DFT results

| crystal | space group | system | method | remark | result | lab value |
|---|---|---|---|---|---|---|
| IrTe2 | P-3m1 | - | rVV10 | without LO-TO splitting | highest Γ-point phonon frequency 157 cm⁻¹ | - |
| Pb2GeS2Se | P3m1 | - | PET-OMAD-S (machine-learned potential) | - | volume 24 Å3/atom | - |
| tetragonal disodium tetrasulfide | I-42d | - | RPBE+D3 | - | formation energy per atom -0.8 eV per atom | formation enthalpy -49.2 kcal/mol (298 K) |
| hexagonal SrCaO2 | P-6m2 | - | rigid-ion Morse (force field) | - | volume 15 Å3/atom | - |
| monoclinic ZnC2S4 | P21/c | -1.5% uniaxial strain along [001], other dimensions held | rev-vdW-DF2 | - | N(E) within ~0.4 eV of EF 0.272 states/eV per atom; E_strained − E_unstrained 0.862 meV atom⁻¹; stress along the uniaxial loading direction (positive for tension) -0.625 GPa | - |
| cubic elemental lithium | Fm-3m | - | r2SCAN meta-GGA | - | N(E) within ~0.4 eV of EF 0.437 states/eV per atom | - |
| MgCdZnO3 | P3m1 | +2% biaxial strain in the (11-20) plane | SevenNet-0 (machine-learned potential) | - | E_strained − E_unstrained 6.499 meV atom⁻¹; average of the two in-plane principal stresses (tension taken as positive) 4.578 GPa | - |
| β-Sn | I41/amd | - | PET-OMat-S (machine-learned potential) | - | volume 28 Å3/atom | volume 27.05 Å³/atom (diffraction) |